Within r2SCAN, 1T-PtSe2 is found to have a mean density of states in a window of roughly ±0.2 eV centred on EF of 0.199 states/eV per atom and an average electron speed at the Fermi level of 4.700 10⁵ m/s. Within PET-OMat-S (machine-learned potential), zincblende InSb (+1% equibiaxial strain in (001)) (remark: without LO-TO splitting) is found to have an ω_max(Γ) of 158 cm⁻¹. Experimentally, unstrained InSb (F-43m) has a highest zone-centre phonon of 184.8 cm⁻¹. HfZrNi2Si4 (space group Pm) was studied in r2SCAN (remark: doubtful: it includes the strain energy of another functional's geometry), where its E_form equals -0.60 eV atom⁻¹. Within r2SCAN, BaScV2O6 (space group P-1) is found to have a total magnetic moment per atom of 0.30 μB/atom. Within SevenNet-0 (machine-learned potential), Gd2TiN3 (space group Immm) (+1% equibiaxial strain in (100)) is found to have a ΔE vs. the undeformed cell of 2.611 meV/atom and an average in-plane stress (tensile positive) of 3.091 GPa. hexagonal Li3P (+1% equibiaxial strain in (0001)) was studied in revPBE+D3(BJ), where its theoretical direct band gap equals 2.141 eV. Hf2ZrMoN4 (space group P-6m2) (ordered, space group P-6m2, 0% unlike pairs) was studied in PBEsol, where its volume per atom equals 11.4 A^3/atom. WTiSi2 (space group Pmm2) (+2% equibiaxial strain in (001)) was studied in WC, where its mean density of states in a window of roughly ±0.2 eV centred on EF equals 0.411 states/eV per atom and its average electron speed at the Fermi level equals 5.968 10⁵ m/s. Within GW (G0W0 from PBE), Mg2GeSiN4 (space group I-4) (at 10 gigapascals) is found to have a theoretical direct band gap of 4.912 eV. GaAlNSb (space group Pmm2) was studied in PET-MAD-S 1.6 (machine-learned potential), where its volume per atom equals 18.2 A^3/atom. Within rSCAN, AlB2-type YB2 (uniaxial strain ε = +1.5% along [1-100]) is found to have a mean density of states in a window of roughly ±0.2 eV centred on EF of 0.280 states/eV per atom, an average electron speed at the Fermi level of 6.565 10⁵ m/s, a ΔE vs. the undeformed cell of 2.833 meV/atom and an axial stress under uniaxial loading (tensile positive) of 5.027 GPa. Within PBEsol, ScGaN2 (space group R-3m) is found to have a theoretical band gap of 1.36 eV.